- perovskite-phase SrTiO3 with 1 indium substituted for titanium and 1 hydrogen interstitial for every 8 formula units, stress-free P1 cell, most stable ordering found, pseudocubic frame with a ≤ b ≤ c: DFT-LDA (remark: not checked against measurements) unit-cell edge length a 3.837 Å, unit cell parameter b 3.869 Å, length of lattice vector c 3.969 Å, formula unit volume V_fu 58.93 Å3, average cation–anion–cation bond angle between linked octahedra 166.7 °, maximum angular distortion of the unit cell from 90° 0.2 °
- wz-AlN:Zn,Hf with 8.33% Zn and 8.33% Hf as percentages of all cation sites, cell and ions relaxed to zero stress, single Al40Zn4Hf4N48 SQS cell: DFT-LDA (remark: not checked against measurements) unit-cell edge length a 3.143 Å, unit-cell dimension along the c axis 4.970 Å
- TiO2:Al,Ta (rutile, 1 Al_Ti + 1 Ta_Ti in 8 f.u.), lowest-energy configuration found, (110) film epitaxially strained to MoO2, space group Cm, axes of the ideal rutile cell with a ≤ b: DFT (PBEsol) (remark: not checked against measurements; for one orientation of the dopants) unit-cell edge length a 4.740 Å, unit cell parameter b 4.740 Å, length of lattice vector c 2.773 Å, formula unit volume V_fu 31.11 Å3, maximum angular distortion of the unit cell from 90° 2.8 °
- layered hexagonal AlN doped with 16.7 cat% La, held flat, on a wurtzite-phase (0001) template at +1% epitaxial strain, single quasirandom Al40La8N48 supercell: r2SCAN meta-GGA (remark: not checked against measurements) unit-cell edge length a 3.283 Å, unit-cell dimension along the c axis 5.041 Å
- BaTiO3 in its perovskite form, coherently strained (111) film, biaxial ε_∥ = -2%, R3m symmetry, referred to pseudocubic axes with c ≥ b ≥ a: DFT-LDA (remark: not checked against measurements) unit-cell edge length a 3.909 Å, unit cell parameter b 3.909 Å, length of lattice vector c 3.909 Å, formula unit volume V_fu 59.69 Å3, average cation–anion–cation bond angle between linked octahedra 176.0 °, maximum angular distortion of the unit cell from 90° 1.2 °
- Zr-doped CaTiO3 perovskite (3 Zr replacing Ti per 8 f.u.), P1, one SQS, σ_ij = 0, pseudocubic frame with a ≤ b ≤ c: DFT (PBEsol) (remark: not checked against measurements) unit-cell edge length a 3.874 Å, unit cell parameter b 3.884 Å, length of lattice vector c 3.886 Å, formula unit volume V_fu 58.46 Å3, average cation–anion–cation bond angle between linked octahedra 149.7 °, maximum angular distortion of the unit cell from 90° 1.6 °
- polar Pca2₁ Hf0.5Zr0.5O2 containing Ca on 3.12% of cation sites together with compensating O-site vacancies on 1.56% of O sites, film orientation (001), +3% biaxial strain, Zr16Hf15CaO63 simulation cell, one quasi-random structure: r2SCAN+rVV10 (remark: not checked against measurements) unit-cell edge length a 5.411 Å, b-axis lattice parameter 5.196 Å, unit-cell dimension along the c axis 5.001 Å
- polar orthorhombic (Pca21) ZrO2 with Ca on 6.25% of the cation sites and W on 6.25% of the cation sites, stress-free, one quasi-random Zr28Ca2W2O64 cell: DFT (PBEsol) (remark: not checked against measurements) unit-cell edge length a 5.258 Å, b-axis lattice parameter 5.057 Å, unit-cell dimension along the c axis 5.082 Å
- cubic rocksalt (B1) AlN doped with zirconium on 12.5% of the cation sites, charge-balanced by vacancies on 4.17% of the cation sites, cell and ions relaxed to zero stress, single Al40Zr6N48 SQS cell: r2SCAN meta-GGA (remark: not checked against measurements) unit-cell edge length a 4.142 Å
- wurtzite ZnO with Na on 4.17% of the cation sites and B on 4.17% of the cation sites, stress-free, one quasi-random Zn44Na2B2O48 cell: DFT-LDA (remark: not checked against measurements) unit-cell edge length a 3.165 Å, unit-cell dimension along the c axis 5.125 Å
- wurtzite AlN with Sc on 25% of the cation sites, (0001) film at -2% biaxial strain, one quasi-random Al36Sc12N48 cell: DFT-LDA (remark: not checked against measurements) unit-cell edge length a 3.139 Å, unit-cell dimension along the c axis 5.049 Å
- CdPd in P4/mmm, no. 123: DFT (PBEsol) lattice parameter along the a axis 2.9981 Å, length of lattice vector c 3.6649 Å; vs experimental value: a = 3.028, c = 3.631 Å (diffraction)
- zinc blende AlN with compensating vacancies on 2.08% of the cation sites and compensating vacancies on 2.08% of the N sites, stress-free, Al47N47 cell: DFT-LDA unit-cell edge length a 4.353 Å
- layered hexagonal Ga0.75Sc0.25N doped with 25 cat% Al, held flat, cell and ions relaxed to zero stress, single Ga24Sc12Al12N48 SQS cell: DFT-LDA unit-cell edge length a 3.386 Å, unit-cell dimension along the c axis 4.404 Å
- Ti5Si3 in P63/mcm, no. 193: DFT (PBEsol) lattice parameter along the a axis 7.4025 Å, length of lattice vector c 5.0698 Å; vs experimental value: a = 7.448, c = 5.114 Å (hexagonal)
- wz-Al0.67Sc0.33N:Zn,Ti with 8.33% Zn and 8.33% Ti as percentages of all cation sites, cell and ions relaxed to zero stress, single Al24Sc16Ti4Zn4N48 SQS cell: DFT (PBEsol) (remark: not checked against measurements) unit-cell edge length a 3.315 Å, unit-cell dimension along the c axis 4.915 Å
- wurtzite ZnO with uncompensated vacancies on 6.25% of the O sites, stress-free, Zn48O45 cell: r2SCAN+rVV10 (remark: not checked against measurements) unit-cell edge length a 3.194 Å, unit-cell dimension along the c axis 5.135 Å
- InRhLi2 in F-43m, no. 216: r2SCAN meta-GGA lattice parameter along the a axis 6.265 Å
- layered hexagonal Al0.75Sc0.25N doped with 8.33 cat% B, held flat, on a wurtzite-phase (0001) template at +3% epitaxial strain, single quasirandom Al32Sc12B4N48 supercell: DFT-LDA (remark: not checked against measurements) unit-cell edge length a 3.282 Å, unit-cell dimension along the c axis 4.336 Å
- rocksalt YS: r2SCAN meta-GGA lattice parameter along the a axis 5.5261 Å; vs experimental value: a = 5.5 Å (NaCl structure)
- wz-ZnO, (0001) thin film under +1% biaxial strain: DFT-LDA (remark: not checked against measurements) unit-cell edge length a 3.219 Å, unit-cell dimension along the c axis 5.099 Å
- wz-GaN:Mg,Ti with 8.33% Mg and 8.33% Ti as percentages of all cation sites, film orientation (0001), +2% biaxial strain, Ga40Mg4Ti4N48 simulation cell, one quasi-random structure: DFT-LDA (remark: not checked against measurements) unit-cell edge length a 3.243 Å, unit-cell dimension along the c axis 5.071 Å
- polar orthorhombic (Pca21) HfO2 with Al on 12.5% of the cation sites and Ta on 12.5% of the cation sites, stress-free, one quasi-random Hf24Al4Ta4O64 cell: DFT (PBEsol) (remark: not checked against measurements) unit-cell edge length a 5.264 Å, b-axis lattice parameter 4.942 Å, unit-cell dimension along the c axis 5.006 Å
- a (001) superlattice of rock-salt MgO and BeO, 2 and 2 cation planes in turn, stress-free, space group P4/nmm, pseudocubic axes a ≤ b: DFT (PBEsol) (remark: not checked against measurements; the rock-salt cell is probably only metastable; the structure is a saddle, not a minimum) unit-cell edge length a 4.057 Å, unit cell parameter b 4.057 Å, length of lattice vector c 3.806 Å, formula unit volume V_fu 15.66 Å3